Computed values

Calculations on AgCuCr2Se4 [No. 8] with DFT (LDA) yield an average volume per atom of 18.8 Å³ per atom.
Calculations on α-Zr with ADP (force field) (remark: without LO-TO splitting) yield a maximum zone-center phonon frequency (no LO-TO splitting) of 181 cm^-1.
With DFT-r2SCAN, we obtain for Hg2SSe [No. 156] (biaxially strained by -1.2% in the (0001) plane) an average volume per atom of 27.5 Å³ per atom.
With MACE-MPA-0 (machine-learned potential), we obtain for Ti3Ta3Al2C4 [No. 164] (biaxially strained by +0.8% in the (11-20) plane) an energy relative to the unstrained structure of 1.954 meV/atom and an average of the two in-plane principal stresses (tension taken as positive) of 2.989 GPa.
With DFT-PBE, we obtain for V3InGa2 [No. 57] a calculated E_CBM − E_VBM over the mesh k-points only (may exceed the true Eg, taken as 0 if below 0.1 eV) of 0.00 eV.
With SevenNet-l3i5 (machine-learned potential), we obtain for LiRuY2 [No. 225] an average volume per atom of 21.2 Å³ per atom.
With EAM (force field), we obtain for ZrTi2 [No. 191] an average volume per atom of 19.5 Å³ per atom.
With DFT-PBEsol, we obtain for FePb2TaO6 [No. 225] (cell parameters taken from ScPb2TaO6) a total magnetic moment per atom of 0.50 μB per atom.
With DFT-PBEsol, we obtain for FePdNi [No. 44] a density of 9.992 g/cm^3, a mean nearest-neighbour (NN) spacing of 2.526 angstrom, a lattice parameter a of 2.634 angstrom, a cell length b of 3.493 angstrom, a lattice parameter c of 7.983 angstrom and an average distance from the Pd site to its 12 nearest neighbors of 2.602 angstrom.
Calculations on NaLuS2 [No. 166] (uniaxially strained by +1.5% along [1-100]) with DFT-r2SCAN yield an average volume per atom of 21.8 Å³ per atom. Experimentally, unstrained NaLuS2 (R-3m) has a volume of 21.49 Å³/atom (293 K, diffraction).
With DFT-PBE, we obtain for wurtzite MgSe [P63mc] a bulk elastic modulus of 45 GPa. When MgSe (Fm-3m) is measured, the bulk modulus is 62.8 GPa (powder, energy-dispersive X-ray diffraction under pressure).
Calculations on Ca3In2N4 [No. 15] with DFT-PBEsol yield a calculated band gap of 0.77 eV.
With PET-OMat-S (machine-learned potential), we obtain for TaNb2N3 [No. 155] an E_f of -1.17 eV per atom.
With DFT-r2SCAN, we obtain for KPt2S3 [No. 166] an E_f of -0.82 eV per atom.
Calculations on PdNi3Ge2Si2 [No. 6] with SevenNet-l3i5 (machine-learned potential) yield an average volume per atom of 13.7 Å³ per atom.
With DFT-PBEsol, we obtain for Sr2ZrTiO6 [No. 124] a CBM effective mass of 0.79 m0.
With rigid-ion Morse (force field), we obtain for Sn2SiGeO8 [No. 47] (biaxially strained by +1% in the (001) plane) an average volume per atom of 10.6 Å³ per atom.
Calculations on MnCoTi2O6 [R3] with PET-OMat-S (machine-learned potential) (remark: not the ground state) yield an average volume per atom of 10.9 Å³ per atom.
Calculations on rock-salt HfC [No. 225] (biaxially strained by -3% in the (001) plane) with DFT-PBEsol (remark: without LO-TO splitting) yield a maximum zone-center phonon frequency (no LO-TO splitting) of 535 cm^-1.
With DFT (LDA), we obtain for CuSnS2 [No. 99] (remark: without LO-TO splitting) a maximum zone-center phonon frequency (no LO-TO splitting) of 325 cm^-1.
Calculations on Sr2ZrRuO6 [P4/mmm] (at 2 GPa) with DFT-PBE yield an average volume per atom of 13.4 Å³ per atom.
With DFT-PBEsol, we obtain for WMo2C3 [No. 187] (9 GPa) a lattice parameter a of 2.870 angstrom, a lattice parameter c of 8.390 angstrom, a density of 11.43 g/cm^3, a mean nearest-neighbour (NN) spacing of 2.167 angstrom, a distance from tungsten to the closest atom in its first coordination shell of 2.172 angstrom and a distance from tungsten to the furthest atom in its first coordination sphere of 2.172 angstrom.
Calculations on In2AlSb3 [No. 20] (cell parameters taken from Ga2AlSb3) with HSE06@PBE yield a calculated band gap of 1.48 eV.
With GFN1-xTB (tight binding), we obtain for 3C-SiC (biaxially strained by +1.5% in the (110) plane) an average volume per atom of 11.5 Å³ per atom. When unstrained SiC (F-43m) is measured, the volume is 10.35 Å³/atom (diffraction).
With DFT-PBEsol, we obtain for orthorhombic PbCl2 an average volume per atom of 25.6 Å³ per atom. Experimentally, PbCl2 (Pnma) has a volume of 25.91 Å³/atom (diffraction).
With PBE+D3(BJ), we obtain for W2Ta2S3Se5 [P3m1] a density of 8.604 g/cm^3, a mean nearest-neighbour (NN) spacing of 2.511 angstrom, a lattice parameter a of 3.302 angstrom, a lattice parameter c of 24.95 angstrom and an average distance from the Ta site to its 6 nearest neighbors of 2.544 angstrom.
Calculations on GaBN2 [No. 160] with DFT-PBEsol yield a speed of sound (shear waves, polycrystal) of 5.052 km s⁻¹ and a Debye characteristic temperature from elastic data of 818.1 K.
With DFT-PBEsol, we obtain for LaLuO3 [No. 11] an average volume per atom of 14.0 Å³ per atom.
With DFT-r2SCAN, we obtain for an ultrathin sheet of SnSe2 (biaxial in-plane strain ε = +1.5%) a calculated band gap of 1.18 eV.
Calculations on MgZn2O3 [Cmc21] (+3% biaxial strain in the (001) plane, other dimensions held) with DFT (LDA) yield a CBM effective mass of 0.22 m0.
With DFT-PBEsol, we obtain for RuMnO4 [No. 47] an average volume per atom of 9.7 Å³ per atom.
With PET-OMat-S (machine-learned potential), we obtain for Bi2RuFeO6 [No. 146] a C44 of 36.69 GPa, a Poisson's ratio νH in the Hill approximation of 0.356, a polycrystalline longitudinal sound velocity of 4.192 km s⁻¹, a speed of sound (shear waves, polycrystal) of 1.982 km s⁻¹ and a Debye characteristic temperature from elastic data of 280.6 K.